When Sb2SSeI2 (Pmn2_1) is calculated with PBE+D3(BJ), the unit cell dimension a is 4.082 Å, the unit-cell edge length b is 8.548 Å and the unit cell dimension c is 10.26 Å.

When phosphorus substituting for sulfur (next to 3 V) in WVS2Se2 (P3m1) (x_P = 25%) is calculated with r2SCAN+D3(BJ), the unit cell dimension a is 3.247 Å, the unit cell dimension c is 12.49 Å, the average bond length at the dopant site (3 nearest neighbors) is 2.309 Å and the volume change per atom is 0.107 %.

Experiment gives TlS (I4/mcm) a = 7.79, c = 6.79 Å (powder X-ray diffraction at room temperature). When tetragonal TlS (I4/mcm) is calculated with DFT (r2SCAN), the unit cell dimension a is 7.877 Å and the unit cell dimension c is 6.900 Å.

When magnesium substituting for manganese in MnTaSe2Te2 (P-6m2) (on 1 of 4 sublattice sites) is calculated with rVV10 (remark: not the ground state), the unit cell dimension a is 3.565 Å, the unit cell dimension c is 13.51 Å, the average bond length at the dopant site (6 nearest neighbors) is 2.861 Å and the volume change per atom is 1.737 %.

When ZrSeTe (P3m1) is calculated with PBE+D3(BJ), the unit cell dimension a is 3.801 Å, the unit cell dimension c is 6.346 Å, the mass density is 6.229 g/cm3, the mean nearest-neighbour distance is 2.749 Å and the mean interlayer distance is 6.346 Å.

In the lab, HfO2 (phase not stated) shows a density of 10.2 g/cm³. We ran DFT (PBEsol) on rutile HfO2 and found that its unit cell dimension a is 4.830 Å, its unit cell dimension c is 3.210 Å, its mass density is 9.335 g/cm3, its mean nearest-neighbour distance is 2.084 Å and its minimum nearest-neighbour distance is 2.084 Å.

When sulfur substituting for selenium (site 2 of 4) in PtPd3Te4Se4 (P3m1) (on 1 of 12 sublattice sites) is calculated with DFT (PBE), the unit cell dimension a is 3.945 Å, the unit cell dimension c is 20.24 Å, the average bond length at the dopant site (3 nearest neighbors) is 2.506 Å and the volume change per atom is -0.500 %.

Experiment gives AlN (P63mc) a = 3.111, c = 4.974 Å (hexagonal, ceramic, after sintering at 4.95 GPa and 1700 C, X-ray diffraction) and a density of 3.23 g/cm³ (typical polycrystalline ceramic). When w-AlN is calculated with DFT (PBE), the unit cell dimension a is 3.130 Å, the unit cell dimension c is 5.018 Å, the mass density is 3.197 g/cm3, the mean nearest-neighbour distance is 1.903 Å and the mean interatomic distance between aluminum and its 4 nearest neighbouring atoms is 1.906 Å.